DFT results

Experimentally, RuLaBa2O6 (P-1) has an ordered moment of 1.96 μB (powder, for Ru, neutron diffraction). PBEsol+SOC predicts that RuLaBa<sub>2</sub>O<sub>6</sub> [P-1, No. 2] (remark: not the ground state) has a max. atomic spin moment m<sub>s</sub> of 1.927 μ_B and a maximum absolute local orbital moment of 0.030 μ_B.
DFT (PBEsol) gives CrCu2ScN [P4/mmm] (remark: doubtful: a reported test of magnetic order or of stability may not show what is said of it) a max. atomic spin moment m<sub>s</sub> of 0.937 μ_B.
HISS predicts that PdNi<sub>2</sub>O<sub>4</sub> [Cmmm, No. 65] has a max. atomic spin moment m<sub>s</sub> of 1.758 μ_B.
B1WC predicts that FeCuI<sub>4</sub> [I-4, No. 82] (remark: not the ground state) has a max. atomic spin moment m<sub>s</sub> of 3.715 μ_B.
DFT (PBEsol) gives MnEuSbF [Pmmn, No. 59] (at 4.5 gigapascals) a max. atomic spin moment m<sub>s</sub> of 6.622 μ_B.
LDA+SOC gives MoN<sub>2</sub>F<sub>4</sub> [P-1, No. 2] (uniaxially strained by +0.8% along [100]) a max. atomic spin moment m<sub>s</sub> of 1.665 μ_B and a maximum absolute local orbital moment of 0.180 μ_B.
DFT-LDA gives GaVF<sub>6</sub> [R-3, No. 148] (+1.5% equibiaxial strain in (0001)) (remark: doubtful: it relaxed to a cell whose proportions differ from the given one's by over 8%) a max. atomic spin moment m<sub>s</sub> of 1.799 μ_B, a strain-induced change in total energy of 1.206 meV atom⁻¹ and a mean in-plane stress σ<sub>∥</sub> (positive = tensile) of 1.108 GPa.
HISS gives SmLiS<sub>2</sub> [R-3m, No. 166] a max. atomic spin moment m<sub>s</sub> of 5.238 μ_B.
rVV10 predicts that Sn<sub>2</sub>CoI<sub>6</sub> [C2/m, No. 12] (cell parameters taken from CoPb<sub>2</sub>I<sub>6</sub>) has a max. atomic spin moment m<sub>s</sub> of 2.389 μ_B.
r2SCAN meta-GGA gives PtNiCl<sub>6</sub> [R-3, No. 148] a max. atomic spin moment m<sub>s</sub> of 1.555 μ_B.
mBEEF gives MoNaCs<sub>2</sub>F<sub>6</sub> [Fm-3m, No. 225] a max. atomic spin moment m<sub>s</sub> of 2.606 μ_B.
TASK gives A-type Gd<sub>2</sub>O<sub>3</sub> (-2.4% equibiaxial strain in (10-10)) a max. atomic spin moment m<sub>s</sub> of 6.744 μ_B.